Calculated properties

Calculations on Fe<sub>2</sub>BSb [P2<sub>1</sub>] (+0.75% isotropic strain within the (001) plane) with DFT (PBE) yield a volume of 14.0 Å^3/atom.

Calculations on AlB<sub>3</sub>As<sub>4</sub> [P-43m] with r2SCAN meta-GGA (remark: without LO-TO splitting) yield a top zone-centre optical mode of 642 1/cm.

With DFT (PBEsol), we obtain for Pb<sub>2</sub>InNbO<sub>6</sub> [Amm2] a B<sub>0</sub> of 94 GPa.

Calculations on ordered Mg<sub>0.25</sub>Zn<sub>0.75</sub>O [P3m1] (+3% isotropic strain within the (0001) plane) with rigid-ion Morse (force field) yield a volume of 11.7 Å^3/atom.

Calculations on ordered CdS<sub>0.5</sub>Te<sub>0.5</sub> [P-4m2] (+0.5% isotropic strain within the (110) plane) with Stillinger-Weber (force field) yield a strain energy of 0.382 meV atom⁻¹ and a mean biaxial stress (tension positive) of 0.419 GPa.

With r2SCAN+D3(BJ), we obtain for ReSTe [R3m] a calculated bandgap of 0.00 eV.

Calculations on Cd7Si [P4/mmm] (+1% uniaxial strain along [001], other dimensions held) with PW91 yield a mean density of states in a window of roughly ±0.2 eV centred on E<sub>F</sub> of 0.349 states/eV per atom.

Calculations on TaW [Cmmm] (-1.5% axial strain in the [010] direction) with r2SCAN meta-GGA yield a lowest Γ-point phonon frequency excluding acoustic modes (imaginary reported as negative) of 139.2 1/cm.

Calculations on Pt<sub>2</sub>Pd<sub>2</sub>GeSi<sub>3</sub> [Pm] (-0.5% isotropic strain within the (001) plane) with DFT (PBE) yield a mean density of states in a window of roughly ±0.2 eV centred on E<sub>F</sub> of 0.292 states/eV per atom, a strain energy of 0.574 meV atom⁻¹ and a mean biaxial stress (tension positive) of -0.984 GPa.

With r2SCAN meta-GGA, we obtain for a 2D sheet of WS<sub>2</sub> a CBM depth below vacuum of 4.03 eV.

Calculations on Ga<sub>5</sub>AlSb<sub>6</sub> [R3] with DFT (PBEsol) yield a volume of 28.7 Å^3/atom.

Calculations on Ga<sub>2</sub>Al<sub>3</sub>PSb<sub>4</sub> [R3m] (+2% isotropic strain within the (0001) plane) with PET-OMat-S (machine-learned potential) yield a volume of 29.0 Å^3/atom.

With r2SCAN meta-GGA, we obtain for Si<sub>5</sub>C<sub>3</sub>Ge<sub>2</sub> [Imm2] (under 3 GPa) a mean density of states in a window of roughly ±0.2 eV centred on E<sub>F</sub> of 0.159 states/eV per atom.

With MACE-MPA-0 (machine-learned potential), we obtain for CoCu [C2/m] a formation energy from the elements of 0.14 eV atom⁻¹.

Calculations on Mo2Al3 [I4/mmm] (on the lattice of Ru2Al3) with DFT (PBE) yield a mean density of states in a window of roughly ±0.2 eV centred on E<sub>F</sub> of 0.759 states/eV per atom, a Drude ħω_p (rms average over x, y and z) of 5.426 eV, an ab-plane unscreened plasma frequency of 6.041 eV, a bare c-axis plasma frequency ω<sub>p</sub>,c of 3.918 eV, a bulk resistivity × MFP, directional mean of 7.779 10⁻¹⁶ Ω m² and an in-plane ρλ product of 6.356 10⁻¹⁶ Ω m².

Calculations on V<sub>7</sub>HgO<sub>12</sub> [C2/m] with PBE+U yield a lattice parameter a of 10.44 Å, a lattice parameter b of 7.646 Å, a lattice parameter c of 7.543 Å and a lattice parameter β (conventional cell) of 133.7 degrees.

Calculations on In4CN3 [Pm-3m] with DFT (PBEsol) yield a mass density of 8.325 g/cm³, a nearest-neighbor distance averaged over all atoms of 2.339 Å, a lattice parameter a of 4.678 Å and an average nearest-neighbor distance at the 6-coordinate In site of 2.339 Å.

With DFT-LDA, we obtain for ordered NbAs<sub>0.25</sub>P<sub>0.75</sub> [Cc] (ordering with Cc symmetry, 38% of pairs unlike) (remark: doubtful: it includes the strain energy of another functional's geometry) a formation energy from the elements of -1.02 eV atom⁻¹.

Calculations on KFeSe2 [C2/c] (-1% biaxial strain in the (001) plane) with r2SCAN meta-GGA yield a volume of 27.7 Å^3/atom.

With DFT (PBE), we obtain for Ba<sub>2</sub>Bi [I4/mmm] (-1% isotropic strain within the (001) plane) a volume of 45.7 Å^3/atom.

With LAK, we obtain for Pb<sub>2</sub>FeNbO<sub>6</sub> [Pmm2] ((010)-layered antiferromagnetic order) a magnetic moment of 0.00 μ_B/atom.

With DFT (PBEsol), we obtain for a sheet of CrOBr (on the lattice of CrOCl) a CBM depth below vacuum of 4.55 eV.

With PBE+D3(BJ), we obtain for ordered In<sub>0.75</sub>Ga<sub>0.25</sub>Se [Cm] (+2.4% axial strain in the [010] direction) a distance from Se to its farthest first-shell neighbor of 2.679 Å and an avg. transverse strain ε<sub>T</sub> of -0.673 %.

Calculations on alpha-quartz SiO<sub>2</sub> (+1% isotropic strain within the (0001) plane) with PET-OMat-S+D3(BJ) (machine-learned potential) yield a volume of 12.9 Å^3/atom. In the lab, unstrained SiO2 (P3121) shows a volume of 12.58 Å³/atom (diffraction).